We ran HSE06@PBE on hexagonal ordered In₀.₅Ga₀.₅S₀.₅Se₀.₅ (space group P-6m2, No. 187) (+1% biaxial strain parallel to (0001)) and found that its calculated band-gap energy is 1.1 eV.
We ran DFT (PBEsol) on IrPt (space group R-3m) and found that its calculated band-gap energy is 0.0 eV.
When monoclinic Ga₂O₄Pb (space group Cc, No. 9) (+1.5% biaxial strain parallel to (001)) is calculated with DFT (PBE), the calculated band-gap energy is 3.4 eV.
When Ag2O (Pn-3m) is measured, the band gap is 1.2 eV (300 K). When hexagonal Ag2O (space group P-3m1) is calculated with DFT (PBE), the calculated band-gap energy is 0.0 eV.
In experiments on unstrained PtS (P42/mmc), the optical gap is 0.8 eV (298 K). We ran hybrid DFT (HSE06) on tetragonal PtS (space group P4₂/m, No. 84) (lattice parameters set to PdS values) and found that its calculated band-gap energy is 1.2 eV.
We ran DFT (LDA) on orthorhombic Se₅TaV (space group Pmma, No. 51) and found that its calculated band-gap energy is 0.0 eV.
We ran DFT (r2SCAN) on trigonal AlAs₂B (space group P3m1, No. 156) and found that its calculated band-gap energy is 0.6 eV.
When tetragonal HfMgO₆PbZr (space group I-4, No. 82) is calculated with HSE06@PBE, the calculated band-gap energy is 4.6 eV.
We ran HSE06@PBE on orthorhombic HfP₂S₆ (space group Fdd2, No. 43) (-0.5% biaxial strain parallel to (001)) and found that its calculated band-gap energy is 3.4 eV.
We ran HSE06@PBE on monoclinic Ag₃Se₂Tl (space group C2/m, No. 12) (-2.4% biaxial strain parallel to (001)) and found that its calculated band-gap energy is 0.9 eV.
We ran vdW-DF-cx on rhombohedral ordered Sc₀.₇₅In₀.₂₅N (space group R-3m, No. 166) (under 5 GPa pressure) and found that its calculated band-gap energy is 0.6 eV.
We ran SCAN on tetragonal Al₃As₂P (space group I-4m2, No. 119) (+2.4% uniaxial deformation along [001]) and found that its calculated band-gap energy is 1.7 eV.
Experiment gives MgZnO2 (alloy, P63mc) a band gap of 4.5 eV (film). When MgZnO2 (space group P3m1) is calculated with PBE+D3, the calculated band-gap energy is 1.9 eV.
When tetragonal AlIn₂P₂Sb (space group I-4m2, No. 119) (+0.75% biaxial strain parallel to (001)) is calculated with HSE06@PBE, the calculated band-gap energy is 0.9 eV.
We ran DFT (PBEsol) on a sheet of BiCl₄Li and found that its calculated band-gap energy is 2.8 eV.
As measured, Pt (Fm-3m) has a band gap of 0 eV (a metal, no gap). We ran BLYP on Pt and found that its calculated band-gap energy is 0.0 eV.